{"formula": "AlWC₂", "sg": "#187", "xc": "GGA-PBEsol", "intraband plasma frequency ω_p (E ∥ c) [eV]": 7.022, "direction-averaged ρλ [10⁻¹⁶ Ω m²]": 11.52, "basal-plane resistivity scaling figure of merit (ρ_0λ) [10⁻¹⁶ Ω m²]": 14.46, "ρ × λ parallel to the c axis [10⁻¹⁶ Ω m²]": 8.193, "Voigt-Reuss-Hill Poisson ratio ν_VRH": 0.320, "longitudinal wave speed c_L in a polycrystal [km s⁻¹]": 6.700}
{"formula": "NbCoSn half-Heusler", "xc": "PET-OMat-S (machine-learned potential)", "atomic volume [Å³/atom]": 17.8, "measured": "volume = 17.57 Å³/atom (diffraction)"}